Simulation summary

## FeNiTlS2 (I-4m2)
DFT-PBEsol results
remark: not the ground state
mean atomic volume: 17 A^3/atom

## Rb₂Sn₂Cl₅Br (Cmmm, no. 65)
DFT-PBEsol results
mean atomic volume: 34 A^3/atom

## α-Ti (P6₃/mmc, no. 194)
spline MEAM (force field) results
mean atomic volume: 17 A^3/atom
experiment: volume = 17.66 Å³/atom (diffraction)

## PtNiAl3 (P3m1)
DFT-PBE results
mean atomic volume: 15 A^3/atom

## CdHgSSe (R3m, no. 160)
PET-OMAD-S (machine-learned potential) results
mean atomic volume: 27 A^3/atom

## SbPO₄ (P2₁/m, no. 11)
PBE+D3(BJ) results
mean atomic volume: 14 A^3/atom

## BaSrAlNbO₆ (I4/mmm, no. 139)
SevenNet-l3i5 (machine-learned potential) results
mean atomic volume: 13 A^3/atom

## PtS2 (P-3m1)
optB88-vdW results
remark: doubtful: it relaxed to a cell whose proportions differ from the given one's by over 8%
mean atomic volume: 19 A^3/atom
experiment: volume = 18.26 Å³/atom (diffraction)

## tetragonal TlInTe2 (I4/mcm)
BLYP results
mean atomic volume: 39 A^3/atom
experiment: volume = 32.28 Å³/atom (diffraction)

## AsI3 (R-3)
PET-OMAD-S+D3(BJ) (machine-learned potential) results
mean atomic volume: 33 A^3/atom
experiment: volume = 40.19 Å³/atom (diffraction)

## GaAl₅As₆ (Pmm2, no. 25)
GFN1-xTB (tight binding) results
mean atomic volume: 22 A^3/atom

## Co2Ir2C (P4/mmm)
DFT-PBE results
mean atomic volume: 12 A^3/atom

## cubic NiP₂ (Pa3̄, no. 205)
DFT-PBEsol results
mean atomic volume: 13 A^3/atom
experiment: NiP2 (C2/c): volume = 14.59 Å³/atom (diffraction)

## Al₅GaAs₄Sb₂ (Cm, no. 8)
DFT-r2SCAN results
mean atomic volume: 25 A^3/atom

## HfTi₂VO₈ (P2, no. 3)
PET-OMat-S (machine-learned potential) results
mean atomic volume: 12 A^3/atom

## In4SbP3 (P-43m)
PBE+D3 results
mean atomic volume: 29 A^3/atom